Computed values

Al1 N6 Sc5 (P2/m); DFT (LDA) (remark: doubtful: the gap is so narrow that the bands may be crossed or inverted); computed minimum direct band gap: 0.035 eV
Bi2 P6 Sn3 (R3m), same cell size and shape as Bi₂Sn₃As₆; r2SCAN+SOC; DOS within ~0.4 eV of EF: 0.243 states/eV per atom
scheelite-type YVO4 (I41/a); PET-OMat-S (machine-learned potential); cell volume per atom: 12.2 Å³ per atom [experimental value: YVO4 (I41/amd): volume 13.28 Å³/atom (diffraction)]
Mo3 Ti1 (P4/mmm); DFT (PBEsol); formation energy per atom: -0.12 eV atom⁻¹
MgCd2SeSTe (Cm), +2% biaxial strain in the (001) plane; r2SCAN+SOC; computed minimum direct band gap: 1.419 eV
ordered In₀.₂₅Al₀.₂₅Ga₀.₅Te₀.₂₅Se₀.₇₅ (Cm); r2SCAN+D3(BJ); shortest In–neighbor distance in the first coordination shell: 2.577 Å; distance from indium to the furthest atom in its first coordination sphere: 2.761 Å
F3 Ge3 O4 P1 (P1); SevenNet-0 (machine-learned potential); G_VRH: 6.64 GPa; aggregate Young's modulus Y (VRH): 16.27 GPa; VRH Poisson's ratio: 0.226; longitudinal wave velocity of the polycrystalline aggregate: 2.472 km/s; aggregate shear-wave velocity VS: 1.471 km/s; Debye characteristic temperature from elastic data: 184.3 K
HfZrTiS6 (P3m1), +0.75% uniaxial strain along [11-20]; HSE06+D3(BJ) (remark: doubtful); computed E_gap: 0.93 eV
Co2 In2 Sr1 (I4/mmm); PBEsol+DMFT; largest paramagnetic-state d-shell local moment at long times: 0.456 Bohr magnetons; maximum equal-time d-shell moment: 1.484 Bohr magnetons; m*/m_band: 1.554
Al1 O1 V2 (P6₃/mmc); DFT (PBEsol); formation energy per atom: -1.09 eV atom⁻¹
Bi1 Cu1 Sn1 Te1 (R3m); hybrid DFT (HSE06) (remark: without LO-TO splitting); top zone-centre optical mode: 195 cm⁻¹
Nb5 V1 (Cmmm), pressurized to 7.5 GPa; vdW-DF-cx; DOS within ~0.2 eV of EF: 1.535 states/eV per atom